We ran HSE06 on BrGeHSi3 (space group P21/m) and found that its volume is 25.3 Å³ per atom.
We ran r²SCAN+rVV10 on B6ErHoTa (space group P6mm) and found that its volume is 10.6 Å³ per atom.
When AlNSc3Zn2 (space group Fd-3m) is calculated with PBEsol, the volume is 15.3 Å³ per atom.
In the lab, AsMn2 (P4/nmm) shows a volume of 14.86 Å³/atom (diffraction). We ran r2SCAN on AsMn2 (space group P-43m) and found that its volume is 16.1 Å³ per atom.
We ran HSE06 on Ga2O5Si (space group Pnnm) and found that its volume is 11.7 Å³ per atom.
We ran PBEsol on Al2N3Th4 (space group P-3m1) and found that its volume is 19.3 Å³ per atom.
We ran r2SCAN on Fe3Mn3Nb2Si2Zr2 (space group P-6m2) and found that its volume is 14.4 Å³ per atom.
Experimentally, Al2O3 (R-3c) has a volume of 8.50 Å³/atom (diffraction). We ran r2SCAN on Al2O3 (space group R-3) and found that its volume is 8.8 Å³ per atom.
We ran r2SCAN on AuBa5O66Ta24 (space group C2) and found that its volume is 13.4 Å³ per atom.
When AsHf2Te (space group P63/mmc) is calculated with r2SCAN, the volume is 22.0 Å³ per atom.
We ran r²SCAN+rVV10 on Hf3S8Sn2 (space group Pbam) and found that its volume is 24.6 Å³ per atom.
We ran PBEsol on LiN3NbZr (space group Cmcm) and found that its volume is 10.6 Å³ per atom.